Computed values

Calculations on rhombohedral Sb2Se3 with PBE+D2 yield an atomic volume of 26.9 Å³ per atom. In the lab, Sb2Se3 (Pnma) shows a volume of 26.92 Å³/atom (diffraction).
With PET-OMat-S (machine-learned potential), we obtain for CuPt-ordered InGaSb2 (R3m) (+1.2% biaxial strain in the (0001) plane) an atomic volume of 33.9 Å³ per atom.
With PBE, we obtain for a two-dimensional structure of Ge2CrMoTe6 a VBM depth below vacuum of 5.05 eV.
Calculations on indium aluminum phosphide (In5AlP6) (P-4m2, #115) (at 1.5 GPa) with HSE06@PBE yield a calculated energy gap of 1.81 eV.
Calculations on strontium cadmium arsenide (SrCd2As2) (P-3m1, #164) with HSE06 yield a calculated direct band gap of 0.867 eV.
With PBEsol, we obtain for iron hafnium oxide (Fe2HfO4) (Fd-3m, #227) a magnetic moment of 1.14 μB per atom.
Calculations on PbSiGe2 (P-4m2, #115) with revPBE yield an atomic volume of 27.6 Å³ per atom.
With PBE, we obtain for Zn3S2Te (I-4m2) a lowest zone-centre optic mode frequency (negative when imaginary) of 60.18 cm^-1.